Q: What does OFR2 give for Sc4FeAl3 (space group P4/mmm) (+2.4% biaxial strain in the (001) plane)?
A: The cell volume per atom is 18.1 Å3/atom.

Q: What does GLLB-SC give for V2O5 (space group P-1) (remark: doubtful)?
A: The electron band mass is 3.04 m₀.

Task: estimate the GLLB-SC result for MgGeAs2 (space group I-42d).
Answer: electron band mass 0.11 m₀

Task: estimate the r2SCAN result for Y8Pd (space group P-62m) (-1.6% biaxial strain in the (0001) plane).
Answer: cell volume per atom 29.9 Å3/atom

Q: What does PBEsol give for PX-phase PTO?
A: The cell volume per atom is 14.5 Å3/atom.
In the lab, it shows a volume of 14.65 Å³/atom (293 K, diffraction).

Task: estimate the r2SCAN result for monoclinic RbIBr (space group Cm).
Answer: cell volume per atom 46.9 Å3/atom

Task: estimate the r²SCAN0 result for monoclinic MgTiS3 (space group C2/c) (in the unit cell of MgSiS3).
Answer: calculated direct band gap 3.179 eV

Task: estimate the PBEsol result for rhombohedral Al7P2As3Bi2 (space group R3m) (biaxially strained by +1.6% in the (0001) plane, cell otherwise fixed).
Answer: calculated bandgap 0.00 eV

Q: What does r²SCAN+rVV10 give for Li2Si3O7 (space group Pbcm) (+0.8% uniaxial strain along [100])?
A: The total energy per atom referenced to zero strain is 0.209 meV atom⁻¹ and the tension-positive uniaxial stress is 0.719 GPa.

Q: What does rVV10 give for monoclinic Ti2SnS4Te2 (space group Cm)?
A: The cell volume per atom is 25.0 Å3/atom.

Task: estimate the PET-OMAD-S (machine-learned potential) result for BaAlAsPO8 (space group P3m1) (+5.4% shear strain between [1-100] and [0001]).
Answer: total energy per atom referenced to zero strain 3.248 meV atom⁻¹ and shear stress component 1.295 GPa

Task: estimate the LDA result for rhombohedral FeTlO3 (space group R-3) ([1-100], [11-20] shear strain component = +1.5%).
Answer: largest on-site spin moment 1.947 Bohr magnetons

Task: estimate the PET-OMat-S (machine-learned potential) result for Al4N2PAs (space group R3m).
Answer: cell volume per atom 15.7 Å3/atom

Task: estimate the HSE06 result for orthorhombic Zr2NiAu (space group Pmc21).
Answer: density of states within about 0.2 eV of the Fermi energy 0.721 states/eV per atom

Q: What does PBEsol give for Ba2Cu3O5 (space group Immm)?
A: The density of states within about 0.2 eV of the Fermi energy is 0.328 states/eV per atom.

Task: estimate the rev-vdW-DF2 result for trigonal V4ZrS10 (space group P-3m1) (-3% equibiaxial strain in (0001)).
Answer: net magnetic moment μ 0.00 μB/atom